Simulation summary

crystal & space group & system & theory & remark & computed smallest direct gap [eV] & experimental value \\
\hline
ZnGeS3 & R-3 & - & DFT-HSE06 & - & 2.064 & - \\
AuLuSrS3 & Cmcm, #63 & - & DD-r2SCANH+SOC & - & 2.953 & - \\
GaAgMg2Te4 & I-42m, #121 & - & DFT-HSE06 & - & 2.136 & - \\
Sb3AlN3P & P3m1, #156 & - & vdW-DF-cx & doubtful: the gap is so narrow that the bands may be crossed or inverted & 0.672 & - \\
P & R-3m & at 2 GPa & DFT-r2SCAN & - & 2.508 & P (orthorhombic black phosphorus (A17), Cmce) at ambient pressure: band gap = 0.35 eV \\
SnPbBaO4 & Cmcm, #63 & - & SCAN0 & - & 5.041 & - \\
Cd3ZnS2Te2 & Fmm2, #42 & - & HISS+SOC & - & 1.538 & - \\
Zn3MgS3Te & P3m1, #156 & - & r2SCAN0 & - & 2.442 & - \\
TiZrBa2O6 & Fm-3m, #225 & ε_[111] = -1.5%, uniaxial & r2SCAN0+SOC & - & 4.882 & - \\
CABB double perovskite & - & ε_biax = +0.5% in the (001) plane & M11 & - & 7.861 & Cs2AgBiBr6 (Fm-3m): smallest direct gap = 2.5 eV (film, optical absorption) \\
t-zirconium oxide & - & ε_biax = +2% in the (100) plane & DD-r2SCANH & - & 6.243 & ZrO2 (tetragonal, P42/nmc): smallest direct gap = 5.87 eV (film, nanostructure, 5 nm layers in Al2O3 nanolaminate, Al2O3 absorption subtracted, optical transmission and reflection) \\
Al3Ga4As3Sb4 & R3m, #160 & constrained to the Ga4Al3P3Sb4 lattice & DFT-HSE06 & - & 0.402 & - \\
InCuSr2O3S & P4/nmm, #129 & - & DSH & - & 3.016 & band gap = 2.29 eV (powder, diffuse reflectance) \\
CdSrCs2Cl6 & Fm-3m, #225 & ε_biax = +1.6% in the (110) plane & DD-PBE0 & - & 7.349 & - \\
MgBa3O4 & Pmmm, #47 & - & optB88-vdW & - & 1.761 & - \\
chalcopyrite MgSiSb2 & - & - & DFT-HSE06 & - & 1.510 & - \\